Calculated properties

Crystal	Symmetry	Case	measured	Method	Result
MgHgS2	R3m	-	-	DFT-PBEsol	unit cell dimension a 4.097 Å; unit-cell parameter c 19.77 Å
monoclinic MgGeO$_3$ (magnesium metagermanate)	C2/m, no. 12	-	-	DFT-PBEsol	unit cell dimension a 12.63 Å; lattice parameter b 3.037 Å; unit-cell parameter c 5.796 Å; angle between the a and c axes of the conventional cell 101.9 degrees
Na2Au3	-	(100) film, about 7 Å thick	-	DFT-PBE	unit cell dimension a 5.543 Å; lattice parameter b 8.716 Å; average nearest-neighbor distance 2.831 Å; thickness t measured between outermost atomic centres 4.782 Å
triclinic CaP$_2$Zn$_2$	P$\bar{1}$, no. 2	under +1.5% of biaxial strain in the (10-10) plane	-	DFT-PBEsol	unit cell dimension a 3.980 Å; lattice parameter b 3.980 Å; unit-cell parameter c 6.836 Å
trigonal CdIn$_2$O$_6$Sn	P$\bar{3}$m1, no. 164	-	-	r2SCAN+D3(BJ)	unit cell dimension a 3.560 Å; unit-cell parameter c 12.15 Å
LiSr3IrO6	R-3c	-	-	DFT-PBEsol	unit cell dimension a 9.566 Å; unit-cell parameter c 11.07 Å; density 6.338 g/cm^3; average nearest-neighbor distance 2.130 Å; mean nearest-neighbour (NN) distance of lithium for a coordination number of 6 2.243 Å
cubic BaCr$_2$O$_6$Sr	Fm$\bar{3}$m, no. 225	tantalum substitutional on chromium, 1 in 8	-	DFT-PBEsol	unit cell dimension a 7.748 Å; ⟨d$_{NN}$⟩ (dopant site, 6-fold coordination) 1.967 Å; volumetric strain based on volume per atom 2.680 %
delafossite CoO$_2$Pt	-	-	a = 2.82, c = 17.8 Å (delafossite)	DFT-PBEsol	unit cell dimension a 2.807 Å; unit-cell parameter c 17.75 Å
tetragonal O$_6$Sr$_2$TiZr	I4/m, no. 87	-	-	DFT-PBEsol	unit cell dimension a 5.610 Å; unit-cell parameter c 8.077 Å
trigonal GaIn$_3$Te$_4$	P3m1, no. 156	-	-	PBE+D3(BJ)	unit cell dimension a 4.261 Å; unit-cell parameter c 17.16 Å
tetragonal Cd$_2$Sc$_3$Ta$_3$	P$\bar{4}$m2, no. 115	zirconium substitutional on tantalum (next to 4 Cd, 4 Sc and 4 Ta), 1 in 12	-	DFT-PBE	unit cell dimension a 4.354 Å; unit-cell parameter c 8.588 Å; ⟨d$_{NN}$⟩ (dopant site, 12-fold coordination) 3.047 Å; volumetric strain based on volume per atom 0.743 %
trigonal GaIn$_3$SSe$_3$	P3m1, no. 156	-	-	PBE+D3(BJ)	unit cell dimension a 3.916 Å; unit-cell parameter c 16.40 Å
orthorhombic Cd$_2$HgSSe$_2$	Imm2, no. 44	-	-	DFT-PBEsol	unit cell dimension a 4.256 Å; lattice parameter b 4.260 Å; unit-cell parameter c 17.98 Å; density 6.268 g/cm^3; average nearest-neighbor distance 2.585 Å; minimum nearest-neighbour distance 2.535 Å
rhombohedral AlInN$_2$	R3m, no. 160	-	-	DFT-r2SCAN	unit cell dimension a 3.302 Å; unit-cell parameter c 16.43 Å; density 5.454 g/cm^3; average nearest-neighbor distance 1.949 Å; minimum nearest-neighbour distance 1.854 Å
cubic AlIn$_3$P$_4$	P$\bar{4}$3m, no. 215	-	-	DFT-PBEsol	unit cell dimension a 5.766 Å
rhombohedral BiLu$_2$Pt$_2$Sb	R3m, no. 160	-	-	DFT-PBEsol	unit cell dimension a 4.598 Å; unit-cell parameter c 22.57 Å; density 12.91 g/cm^3; average nearest-neighbor distance 2.785 Å; minimum nearest-neighbour distance 2.756 Å